First-principles data

With SevenNet-l3i5 (machine-learned potential), we obtain for Bi₆O₈S in R3̄, no. 148 a volume of 18.9 Å³/atom.
With r2SCAN meta-GGA, we obtain for TiAgB in P-3m1 a volume of 13.2 Å³/atom.
With DFT-LDA, we obtain for Ti2CrN3 in I4/mmm (-2.25% biaxial strain in the (001) plane) a volume of 8.5 Å³/atom.
Calculations on Ga₂LaAg₃O₆ in C2/m, no. 12 with PET-OMat-S (machine-learned potential) yield a volume of 14.5 Å³/atom.
With HISS, we obtain for Pd₃S in Cmcm, no. 63 (uniaxial [100] strain of +3%) a volume of 15.6 Å³/atom.
With r2SCAN meta-GGA, we obtain for SnZnBeGeP₄ in C2, no. 5 a volume of 19.9 Å³/atom.
Calculations on BiNbCa₂O₆ in R3, no. 146 with r2SCAN meta-GGA yield a volume of 14.5 Å³/atom.
Calculations on VHf₂TiO₈ in C222, no. 21 (-1% biaxial strain parallel to (100)) with CHGNet 0.3.0 (machine-learned potential) yield a volume of 12.8 Å³/atom.
Calculations on ZnSe in P4₂/mnm, no. 136 with GGA-PBEsol yield a volume of 23.6 Å³/atom. As measured, ZnSe (F-43m) has a volume of 22.55 Å³/atom (diffraction).
Calculations on Zn₃HgS₄ in Amm2, no. 38 (Ima2 ordering) with PET-OMAD-S (machine-learned potential) yield a volume of 20.6 Å³/atom.
Calculations on Pt3AgAu in P1 with PET-MAD-S 1.6 (machine-learned potential) yield a volume of 16.1 Å³/atom.
With r²SCAN+D4, we obtain for Ba2MgS2Br2 in I4/mmm a volume of 29.1 Å³/atom.
Calculations on PtPdRhZr in Pmmm, no. 47 with OFR2 yield a volume of 15.5 Å³/atom.
With GGA-PBEsol, we obtain for Pt₃Ta in Pm3̄m, no. 221 a volume of 15.4 Å³/atom. Experimentally, Pt3Ta (Pmmn) has a volume of 15.39 Å³/atom (diffraction).
With GGA-PBEsol, we obtain for SnGeO₄ in I4₁/amd, no. 141 a volume of 11.5 Å³/atom.
With PET-MAD-S 1.6 (machine-learned potential), we obtain for TiAg₂BeTe₄ in Ama2, no. 40 a volume of 29.1 Å³/atom.
With vdW-DF3-opt1, we obtain for AuAsF₆ in Fm3̄m, no. 225 a volume of 18.1 Å³/atom.
With GGA-PBEsol, we obtain for SbTeSe₃ in P2₁/m, no. 11 (at 4.5 gigapascals) a volume of 24.3 Å³/atom.
With r2SCAN meta-GGA, we obtain for rock-salt NbC in Fm3̄m, no. 225 (-1.6% biaxial strain parallel to (110)) a volume of 11.0 Å³/atom. When unstrained NbC (Fm-3m) is measured, the volume is 11.16 Å³/atom (diffraction).
With r2SCAN meta-GGA, we obtain for Ga2Al3BN6 in R3 a volume of 9.9 Å³/atom.
Calculations on SnMnAgSe₄ in Imma, no. 74 with PET-OMat-S (machine-learned potential) yield a volume of 24.4 Å³/atom.
With r2SCAN meta-GGA, we obtain for AlGa₃NP₃ in R3m, no. 160 a volume of 18.1 Å³/atom.
With r2SCAN meta-GGA, we obtain for SbTl3 in Pm-3m a volume of 30.3 Å³/atom.
With r²SCAN+D3(BJ), we obtain for TeO₂ in Ima2, no. 46 a volume of 16.3 Å³/atom. As measured, TeO2 (P41212) has a volume of 14.70 Å³/atom (diffraction).
Calculations on Al₆MoNb in P4/mmm, no. 123 (uniaxial [001] strain of -4.5%) with rVV10 yield a volume of 15.2 Å³/atom.
Calculations on SnHf₂S₄Se₂ in P3m1, no. 156 with DFT-LDA yield a volume of 22.0 Å³/atom.
With GGA-PBEsol, we obtain for BaIrBi2 in Cmcm a volume of 29.3 Å³/atom.
With HSE06 hybrid DFT, we obtain for PdFr₂F₆ in Fm3̄m, no. 225 a volume of 22.4 Å³/atom.
With GGA-PBEsol, we obtain for Nb3Si2 in P4/mbm (-1.6% biaxial strain in the (100) plane) a volume of 15.3 Å³/atom.
Calculations on β1-UK₂F₆ with HSE06 hybrid DFT yield a volume of 15.6 Å³/atom. When it is measured, the volume is 15.49 Å³/atom (diffraction).
Calculations on Al₃GaPd₄La₂ in P4̄m2, no. 115 with r²SCAN+SOC yield a volume of 19.7 Å³/atom.
With r2SCAN meta-GGA, we obtain for AlGaIn₆N₈ in P3m1, no. 156 (+2.4% biaxial strain parallel to (0001)) a volume of 14.8 Å³/atom.